First-principles data

cubic Nb4C3N [Pm-3m] | PBE | mean atomic volume: 11.1 Å^3/atom
tetragonal hafnium silicate [I4_1md] | LDA | mean atomic volume: 9.9 Å^3/atom; vs experimental value: HfSiO4 (I41/amd): volume = 10.73 Å³/atom (diffraction)
triclinic Al6GaInAs8 [P1] | GFN1-xTB (tight binding) | mean atomic volume: 22.3 Å^3/atom
Al3GaTe2Se2 [C2] | PBEsol | mean atomic volume: 24.2 Å^3/atom
tetragonal AlScN2 [P4/mmm] | PET-OMAD-S+D3(BJ) (machine-learned potential) | mean atomic volume: 9.7 Å^3/atom
cubic molybdenum [Im-3m] | optB88-vdW | mean atomic volume: 15.8 Å^3/atom; vs experimental value: volume = 15.59 Å³/atom (diffraction)
tetragonal Cu3CdTh8 [P422] | PBEsol | mean atomic volume: 25.3 Å^3/atom
Al2NP [P3m1] | MACE-MPA-0+D3(BJ) (machine-learned potential) | mean atomic volume: 14.8 Å^3/atom